Calculated properties

## PtCo7Ge7Si [Cm]
MACE-MPA-0 (machine-learned potential) results
remark: without LO-TO splitting
highest-frequency Γ mode without LO–TO splitting: 322 cm⁻¹

## tetragonal Ti₂GaAl [P4/mmm], +2.25% equibiaxial strain in (001), other strain components zero
DFT-PBE results
remark: without LO-TO splitting
highest-frequency Γ mode without LO–TO splitting: 277 cm⁻¹

## trigonal Cu₂GaInO₄ [P3̄m1]
MACE-MPA-0 (machine-learned potential) results
remark: without LO-TO splitting
highest-frequency Γ mode without LO–TO splitting: 658 cm⁻¹

## tetragonal Sc₂O₂Se [I4/mmm]
MACE-MPA-0 (machine-learned potential) results
remark: without LO-TO splitting
highest-frequency Γ mode without LO–TO splitting: 533 cm⁻¹

## hcp Ag [P63/mmc], +3% biaxial strain in the (0001) plane, other dimensions held
PBE+D3(BJ) results
remark: without LO-TO splitting
highest-frequency Γ mode without LO–TO splitting: 167 cm⁻¹

## rhombohedral Hf₄WC₅ [R3̄m]
MACE-MPA-0 (machine-learned potential) results
remark: without LO-TO splitting
highest-frequency Γ mode without LO–TO splitting: 685 cm⁻¹

## La2AlRuO6 [R-3]
SevenNet-0 (machine-learned potential) results
remark: without LO-TO splitting
highest-frequency Γ mode without LO–TO splitting: 667 cm⁻¹

## WCrP4 [Cm]
DFT-PBE results
remark: without LO-TO splitting
highest-frequency Γ mode without LO–TO splitting: 522 cm⁻¹

## orthorhombic Ga₄As₃Sb [Amm2]
WC results
remark: without LO-TO splitting
highest-frequency Γ mode without LO–TO splitting: 259 cm⁻¹

## monoclinic In₂GaAlN₄ [P2₁], +1.5% [100]/[010] shear strain
PET-MAD-S 1.6 (machine-learned potential) results
remark: without LO-TO splitting
highest-frequency Γ mode without LO–TO splitting: 715 cm⁻¹

## cubic NiAs₂ [Fm3̄m]
DFT-PBEsol results
remark: without LO-TO splitting
highest-frequency Γ mode without LO–TO splitting: 176 cm⁻¹

## tetragonal Co₂GaAl [P4/mmm], under biaxial strain of +1% in the (110) plane
DFT-PBE results
remark: without LO-TO splitting
highest-frequency Γ mode without LO–TO splitting: 346 cm⁻¹

## trigonal SnZnSeTe [P3m1]
DFT-PBE results
remark: without LO-TO splitting
highest-frequency Γ mode without LO–TO splitting: 179 cm⁻¹

## GeSSe, 2D sheet
MACE-MPA-0 (machine-learned potential) results
remark: without LO-TO splitting
highest-frequency Γ mode without LO–TO splitting: 304 cm⁻¹

## BSbO4 [P3121]
SevenNet-0 (machine-learned potential) results
remark: without LO-TO splitting
highest-frequency Γ mode without LO–TO splitting: 936 cm⁻¹

## Cu3Au-type TiPt₃
CHGNet 0.3.0 (machine-learned potential) results
remark: without LO-TO splitting
highest-frequency Γ mode without LO–TO splitting: 141 cm⁻¹

## tetragonal InSc₂AlN₄ [P4̄m2], under biaxial strain of +0.75% in the (001) plane
DFT-PBEsol results
remark: without LO-TO splitting
highest-frequency Γ mode without LO–TO splitting: 660 cm⁻¹

## WC-type WN, uniaxial strain ε = -1% along [11̄00]
DFT-PBEsol results
remark: without LO-TO splitting
highest-frequency Γ mode without LO–TO splitting: 486 cm⁻¹

## LiFeP [P4/nmm], -1.5% uniaxial strain along [001]
PET-MAD-S 1.6 (machine-learned potential) results
remark: without LO-TO splitting
highest-frequency Γ mode without LO–TO splitting: 416 cm⁻¹

## monoclinic K₂O₆IBr [Cm]
MACE-MPA-0 (machine-learned potential) results
remark: without LO-TO splitting
highest-frequency Γ mode without LO–TO splitting: 783 cm⁻¹

## tetragonal HfSiO₄ [I4₁/amd], +1.5% [110]/[001] shear strain
DFT-PBEsol results
remark: without LO-TO splitting
highest-frequency Γ mode without LO–TO splitting: 1017 cm⁻¹
observed: unstrained HfSiO4 (I41/amd): highest zone-centre phonon = 1022 cm⁻¹ (powder, Raman spectroscopy)

## orthorhombic Mg₃ZnO₄ [Pmmm], uniaxial strain ε = -2% along [100]
DFT-PBEsol results
remark: without LO-TO splitting
highest-frequency Γ mode without LO–TO splitting: 579 cm⁻¹

## C14 TaMn₂, under biaxial strain of +1.6% in the (0001) plane
DFT-PBEsol results
remark: without LO-TO splitting
highest-frequency Γ mode without LO–TO splitting: 300 cm⁻¹

## hexagonal K₂InAs [P6₃/mmc]
DFT-PBEsol results
remark: without LO-TO splitting
highest-frequency Γ mode without LO–TO splitting: 139 cm⁻¹